Calculated properties

When CSe (space group Pnma) (at 1 GPa) is calculated with r2SCAN+D3(BJ), the cell volume per atom is 23.7 Å³/atom.

When SrZnO2 (strontium zincate) (space group R-3m) (+1% biaxial strain in the (10-10) plane) is calculated with MACE-MPA-0 (machine-learned potential), the cell volume per atom is 19.6 Å³/atom. As measured, unstrained SrZnO2 (Pnma) has a volume of 13.90 Å³/atom (diffraction).

We ran PET-MAD-S 1.6 (machine-learned potential) on RhAl2Cu2 (space group P4/m) (-1.5% biaxial strain in the (001) plane) (remark: doubtful: it relaxed to a cell whose proportions differ from the given one's by over 8%) and found that its cell volume per atom is 12.7 Å³/atom.

We ran LDA on C2N2Se3 (space group Pnma) (at 3 GPa) and found that its cell volume per atom is 16.9 Å³/atom. In experiments on C2N2Se3 (Pnma) at ambient pressure, the volume is 21.32 Å³/atom (125 K, diffraction).

We ran r²SCAN on MgCd3Zn2O6 (space group Cm) and found that its cell volume per atom is 13.9 Å³/atom.

We ran HSE06 on ordered Rb0.5Li0.5HBrCl (space group C2) and found that its cell volume per atom is 26.9 Å³/atom.

We ran PBEsol on Hf5Ga3 (space group P4/mmm) and found that its cell volume per atom is 18.8 Å³/atom. In experiments on Hf5Ga3 (P63/mcm), the volume is 19.48 Å³/atom (diffraction).

We ran r2SCAN+rVV10 on ordered Ca2NBr0.5I0.5 (space group R-3m) and found that its cell volume per atom is 21.4 Å³/atom.

When Co2Si (dicobalt silicide) (space group P6_3/mmc) is calculated with AM05, the cell volume per atom is 10.3 Å³/atom. In the lab, Co2Si (Pnma) shows a volume of 10.89 Å³/atom (diffraction).

When Sc5Ag4Cd (space group P4/mmm) is calculated with HSE06, the cell volume per atom is 20.6 Å³/atom.

We ran rMS-RPBEl on FeIrPt6 (space group I4/mmm) (+2% biaxial strain in the (001) plane) and found that its cell volume per atom is 14.8 Å³/atom.

When ZrSnS2Se2 (space group Cm) (-1.5% biaxial strain in the (010) plane) is calculated with r²SCAN, the cell volume per atom is 25.1 Å³/atom.